First-principles data

compound	symmetry	theory	r2SCAN E_g w/ SOC [eV]	observed
GeNbO6Sc	P4_2nm, tetragonal	r2SCAN + SOC	2.55	-
As2C4F18N2Zn	P2_1/c, monoclinic	r2SCAN + SOC	6.48	-
AlBr4Cd	P-1, triclinic	r2SCAN + SOC	3.06	-
Cl4HgLi2	P-42m, tetragonal	r2SCAN + SOC	3.20	-
C4H2N3S2	P-1	r2SCAN + SOC	0.61	-
GeLiO5Sb	C2/c, monoclinic	r2SCAN + SOC	3.27	-
rocksalt strontium telluride	Fm-3m, cubic	r2SCAN + SOC	1.85	smallest direct gap = 3.6 eV (optical spectroscopy)
F2InTl	P4mm, tetragonal	r2SCAN + SOC	0.29	-
AgLa3S7Si	P6_3, hexagonal	r2SCAN + SOC	2.24	-
Ag2S4SnTi	Pmn2_1, orthorhombic	r2SCAN + SOC	1.30	-
m-zirconium dioxide	-	r2SCAN + SOC	4.16	band gap = 5.5 eV
C11H14ClN3O3S	P-1, triclinic	r2SCAN + SOC	1.99	-